Simulation summary

| Crystal | Space group | System | Method | Remark | Result | measured |
|---|---|---|---|---|---|---|
| HfTaC | P3m1 | - | DFT (PBEsol) | doubtful: the cell is unstable against strain in DFT | C11 410.5 GPa; C12 95.95 GPa; C13 98.93 GPa; C33 400.0 GPa; C44 -5.77 GPa | - |
| graphite (C) | P6_3/mmc | -1.2% biaxial strain in the (0001) plane | rev-vdW-DF2 | - | C11 1149 GPa; C12 239.2 GPa; C13 3.53 GPa; C33 43.58 GPa; C44 -2.61 GPa; strain energy 10.78 meV atom⁻¹ | unstrained C (graphite (hexagonal), P63/mmc): C12 180 GPa (single crystal); unstrained C (graphite, P63/mmc): C11 1060 GPa (single crystal, 293 K), C13 15 GPa (velocity of sound), C33 36.5 GPa (velocity of sound), C44 4 GPa (velocity of sound) |
| TiGa | Pm-3m | - | MACE-MPA-0 (machine-learned potential) | doubtful: the cell is unstable against strain in DFT | C11 7.31 GPa; C12 116.2 GPa; C44 33.34 GPa | - |
| Cd2ZnGe | F-43m | - | PET-OMat-S (machine-learned potential) | doubtful: the cell is unstable against strain in DFT | C11 48.58 GPa; C12 61.82 GPa; C44 -41.75 GPa | - |
| GaBO3 | R-3c | on the lattice of LuBO3 | PET-OMat-S (machine-learned potential) | - | C11 -78.92 GPa; C12 254.3 GPa; C13 -21.22 GPa; C33 93.95 GPa; C44 -22.56 GPa | - |
| BAlN2 | R-3m | - | PET-OMAD-S (machine-learned potential) | doubtful: the cell is unstable against strain in DFT | C11 381.0 GPa; C12 484.6 GPa; C13 56.90 GPa; C33 812.2 GPa; C44 57.87 GPa | - |
| HfSiC2 | R3m | - | MACE-MPA-0 (machine-learned potential) | doubtful: the cell is unstable against strain in DFT | C11 175.8 GPa; C12 139.4 GPa; C13 104.5 GPa; C33 287.8 GPa; C44 -9.88 GPa | - |
| Ba | Im-3m | at 3 GPa | PET-OMAD-S (machine-learned potential) | - | C11 10.61 GPa; C12 22.33 GPa; C44 2.97 GPa | Ba (Im-3m) at ambient pressure: C11 12.6 GPa (single crystal), C12 8 GPa (single crystal), C44 9.5 GPa (300 K, inelastic neutron scattering) |